CuIn₂SbO₆ (R3) was studied in r²SCAN, where its shear modulus μ equals 48.1 GPa, its elastic modulus (E) equals 128 GPa, its transverse contraction ratio equals 0.33, its ρ_calc equals 6.77 g/cm³, its B equals 119 GPa and its universal elastic anisotropy index equals 0.55.

Within r2SCAN+U, Ba2MoO4 (Immm) is found to have a shear modulus μ of 59.8 GPa, an elastic modulus (E) of 154 GPa, a transverse contraction ratio of 0.29, a ρ_calc of 6.52 g/cm³, a B of 121 GPa and a universal elastic anisotropy index of 0.43.

Within r²SCAN, Sc₄Ir₂Cu (R-3m) is found to have a shear modulus μ of 42.9 GPa, an elastic modulus (E) of 115 GPa, a transverse contraction ratio of 0.34, a ρ_calc of 7.99 g/cm³, a B of 121 GPa and a universal elastic anisotropy index of 0.39.

YRu₆P₄ (P-6m2) was studied in r²SCAN, where its shear modulus μ equals 114 GPa, its elastic modulus (E) equals 296 GPa, its transverse contraction ratio equals 0.30, its ρ_calc equals 8.88 g/cm³, its B equals 248 GPa and its universal elastic anisotropy index equals 0.11.

BaAu₆Zn (R-3m) was studied in r²SCAN, where its shear modulus μ equals 17.8 GPa, its elastic modulus (E) equals 50.0 GPa, its transverse contraction ratio equals 0.40, its ρ_calc equals 12.8 g/cm³, its B equals 84.7 GPa and its universal elastic anisotropy index equals 2.8.

Mg2Pt8As (P4/mmm) was studied in r²SCAN, where its shear modulus μ equals 77.0 GPa, its elastic modulus (E) equals 205 GPa, its transverse contraction ratio equals 0.33, its ρ_calc equals 16.3 g/cm³, its B equals 202 GPa and its universal elastic anisotropy index equals 0.36.

Ni2N (P4/mmm) was studied in r²SCAN, where its shear modulus μ equals 85.0 GPa, its elastic modulus (E) equals 229 GPa, its transverse contraction ratio equals 0.35, its ρ_calc equals 7.79 g/cm³, its B equals 242 GPa and its universal elastic anisotropy index equals 1.3.

Within r2SCAN+U, yttrium iron borate (P3₁21) is found to have a shear modulus μ of 68.9 GPa, an elastic modulus (E) of 181 GPa, a transverse contraction ratio of 0.32, a ρ_calc of 4.11 g/cm³, a B of 158 GPa and a universal elastic anisotropy index of 0.80.

Zr₂Pt₉Au (P4/mmm) was studied in r²SCAN, where its shear modulus μ equals 80.9 GPa, its elastic modulus (E) equals 217 GPa, its transverse contraction ratio equals 0.34, its ρ_calc equals 18.3 g/cm³, its B equals 233 GPa and its universal elastic anisotropy index equals 0.36.

MnPdCu₄ (C2/m) was studied in r²SCAN, where its shear modulus μ equals 54.0 GPa, its elastic modulus (E) equals 145 GPa, its transverse contraction ratio equals 0.34, its ρ_calc equals 9.10 g/cm³, its B equals 151 GPa and its universal elastic anisotropy index equals 1.7.

Within r²SCAN, HfPtGa2 (Cmcm) is found to have a shear modulus μ of 63.1 GPa, an elastic modulus (E) of 167 GPa, a transverse contraction ratio of 0.33, a ρ_calc of 12.9 g/cm³, a B of 160 GPa and a universal elastic anisotropy index of 0.64.

Within r2SCAN+rVV10, indium(III) selenide (Imm2) is found to have a shear modulus μ of 14.7 GPa, an elastic modulus (E) of 37.7 GPa, a transverse contraction ratio of 0.28, a ρ_calc of 5.33 g/cm³, a B of 28.7 GPa and a universal elastic anisotropy index of 2.0. As measured, In2Se3 (beta' (monoclinic, layered), C2/m) has a bulk modulus of 41.7 GPa (powder, synchrotron XRD in diamond anvil cell). As measured, In2Se3 (α) has a density of 5.77 g/cm³ (X-ray density).

NbCuZnAl (Pmmm) was studied in r²SCAN, where its shear modulus μ equals 82.8 GPa, its elastic modulus (E) equals 209 GPa, its transverse contraction ratio equals 0.26, its ρ_calc equals 7.08 g/cm³, its B equals 146 GPa and its universal elastic anisotropy index equals 0.35.

Pr₆Mg₂₃C (Fm-3m) was studied in r²SCAN, where its shear modulus μ equals 25.6 GPa, its elastic modulus (E) equals 63.9 GPa, its transverse contraction ratio equals 0.25, its ρ_calc equals 3.13 g/cm³, its B equals 42.1 GPa and its universal elastic anisotropy index equals 0.85.

Within r²SCAN, Ca₂IrPtSn₄ (Amm2) is found to have a shear modulus μ of 37.8 GPa, an elastic modulus (E) of 97.4 GPa, a transverse contraction ratio of 0.29, a ρ_calc of 8.65 g/cm³, a B of 73.7 GPa and a universal elastic anisotropy index of 0.99.

Within r2SCAN+rVV10, Ba₂TiS₄ (P2₁/c) is found to have a shear modulus μ of 15.8 GPa, an elastic modulus (E) of 41.8 GPa, a transverse contraction ratio of 0.32, a ρ_calc of 3.89 g/cm³, a B of 38.3 GPa and a universal elastic anisotropy index of 1.7.

Within r²SCAN, Ba₂Cu₂GaF₁₂ (P-1) is found to have a shear modulus μ of 29.6 GPa, an elastic modulus (E) of 77.3 GPa, a transverse contraction ratio of 0.30, a ρ_calc of 5.20 g/cm³, a B of 65.2 GPa and a universal elastic anisotropy index of 0.49.

Within r²SCAN, MgFe₂B₆ (Immm) is found to have a shear modulus μ of 131 GPa, an elastic modulus (E) of 324 GPa, a transverse contraction ratio of 0.24, a ρ_calc of 4.39 g/cm³, a B of 200 GPa and a universal elastic anisotropy index of 1.1.

HfOsSi (P-62m) was studied in r²SCAN, where its shear modulus μ equals 128 GPa, its elastic modulus (E) equals 325 GPa, its transverse contraction ratio equals 0.27, its ρ_calc equals 14.1 g/cm³, its B equals 235 GPa and its universal elastic anisotropy index equals 0.23.

Within r²SCAN, Zr2Ni2Ag (P4/mbm) is found to have a shear modulus μ of 54.4 GPa, an elastic modulus (E) of 145 GPa, a transverse contraction ratio of 0.33, a ρ_calc of 8.22 g/cm³, a B of 143 GPa and a universal elastic anisotropy index of 0.13.

Within r²SCAN, Mg₆PdAu (I4/mmm) is found to have a shear modulus μ of 29.2 GPa, an elastic modulus (E) of 74.7 GPa, a transverse contraction ratio of 0.28, a ρ_calc of 4.85 g/cm³, a B of 52.9 GPa and a universal elastic anisotropy index of 4.9.

LaMnSi (P4/nmm) was studied in r²SCAN, where its shear modulus μ equals 40.7 GPa, its elastic modulus (E) equals 99.8 GPa, its transverse contraction ratio equals 0.23, its ρ_calc equals 5.54 g/cm³, its B equals 58.7 GPa and its universal elastic anisotropy index equals 0.70.

Within r²SCAN, LaRuAsN (P4/nmm) is found to have a shear modulus μ of 79.0 GPa, an elastic modulus (E) of 203 GPa, a transverse contraction ratio of 0.28, a ρ_calc of 7.89 g/cm³, a B of 153 GPa and a universal elastic anisotropy index of 0.09.

Mg₂Co₅B₄ (Fmmm) was studied in r²SCAN, where its shear modulus μ equals 102 GPa, its elastic modulus (E) equals 258 GPa, its transverse contraction ratio equals 0.26, its ρ_calc equals 5.74 g/cm³, its B equals 180 GPa and its universal elastic anisotropy index equals 0.37.